Calculated properties

At the DFT-PBEsol level, PdLiRbF6 in P312, no. 149 shows a volume of 16.3 Å³/atom.

According to vdW-DF, AlLiO2 in I-42d, no. 122 has a volume of 10.7 Å³/atom. Experiment gives AlLiO2 (P41212) a volume of 10.52 Å³/atom (diffraction).

At the rigid-ion Morse (force field) level, SiGeO4 in P1 (at 2 GPa) shows a volume of 12.5 Å³/atom.

At the DFT (LDA) level, PbSrCl4 in R-3m, no. 166 ((1,1) superlattice) shows a volume of 26.7 Å³/atom.

At the AM05 level, Sc3Te2Se in P-3m1, no. 164 shows a volume of 22.8 Å³/atom.

At the SevenNet-0 (machine-learned potential) level, Co2MnCrTa2 in C2/m, no. 12 shows a volume of 13.1 Å³/atom.

At the DFT-HSE06 level, ZnSrO2 in Pnma, no. 62 (at 8 GPa) shows a volume of 12.8 Å³/atom. When ZnSrO2 (Pnma) at ambient pressure is measured, the volume is 13.90 Å³/atom (diffraction).

At the DFT-r2SCAN level, CsRbAu2Te2Se4 in C2 shows a volume of 34.3 Å³/atom.

According to DFT-PBEsol, AlPt2Ti3 in P4/mmm, no. 123 has a volume of 15.2 Å³/atom.

At the r²SCAN-L level, Cu2Sc in P6/mmm, no. 191 shows a volume of 15.5 Å³/atom.

According to DFT-r2SCAN, Ga4As3Sb in P3m1 has a volume of 24.3 Å³/atom.

At the DFT-HSE06 level, Rh3PdTi4La2 in Amm2, no. 38 shows a volume of 20.0 Å³/atom.

According to DFT-PBEsol, AlInPAs in P3m1, no. 156 (at 1 GPa) has a volume of 23.8 Å³/atom.

According to r²SCAN+SOC, LaPtGe2Al in I4mm, no. 107 has a volume of 20.1 Å³/atom.

At the DFT-r2SCAN level, GaTi3 in Pm-3n, no. 223 shows a volume of 16.2 Å³/atom. As measured, GaTi3 (P63/mmc) has a volume of 16.54 Å³/atom (diffraction).

At the DFT-PBEsol level, AuCuAsO4 in I-4 shows a volume of 12.9 Å³/atom.

At the MACE-MPA-0 (machine-learned potential) level, Pt6ZrSi4 in P-6m2, no. 187 shows a volume of 15.5 Å³/atom.

At the DFT (LDA) level, SnRhNb half-Heusler shows a volume of 18.8 Å³/atom. Measurements on it find a volume of 19.21 Å³/atom (diffraction).

At the PET-OMat-S (machine-learned potential) level, Pt5In in P-62m (+0.8% biaxial strain in the (0001) plane) shows a volume of 16.5 Å³/atom.

According to PET-OMat-S (machine-learned potential), Pb3SrTe4 in Cmmm, no. 65 has a volume of 36.2 Å³/atom.

At the GAM level, RbNaZn2As2 in P-3m1 shows a volume of 27.3 Å³/atom.

At the BLYP level, Ga3AgAs2Se2 in P-4m2, no. 115 shows a volume of 26.4 Å³/atom.

According to DFT-PBEsol, SnTiBa2O6 in Fm-3m, no. 225 has a volume of 13.3 Å³/atom.

At the PET-OMAD-S (machine-learned potential) level, NiCu2 in I4/mmm (-1.6% uniaxial strain along [110]) shows a volume of 10.9 Å³/atom.

According to PET-MAD-S 1.6 (machine-learned potential), ordered In0.5Al0.5N in P3m1, no. 156 (uniaxial strain ε = +0.8% along [1-100]) has a volume of 12.9 Å³/atom.

At the DFT-r2SCAN level, Al4NPSb2 in Pm, no. 6 shows a volume of 21.1 Å³/atom.

At the MACE-MPA-0 (machine-learned potential) level, ZnRbAs in P-6m2, no. 187 shows a volume of 29.9 Å³/atom.

According to DFT-r2SCAN, Si in Ia-3 (+1% biaxial strain in the (110) plane) has a volume of 18.6 Å³/atom. As measured, unstrained Si (Ia-3) has a volume of 18.26 Å³/atom (diffraction).

According to DFT-HSE06, Al2InP3 in P6322 (-2.4% biaxial strain in the (10-10) plane) has a volume of 17.2 Å³/atom.

At the DFT-r2SCAN level, ordered SrS0.25Se0.75 in Cmmm, no. 65 shows a volume of 30.0 Å³/atom.

At the DFT-PBEsol level, IrBaGe2 in R-3m, no. 166 shows a volume of 22.4 Å³/atom.

According to DFT-r2SCAN, Al2PTaO8 in Cmmm, no. 65 has a volume of 9.1 Å³/atom.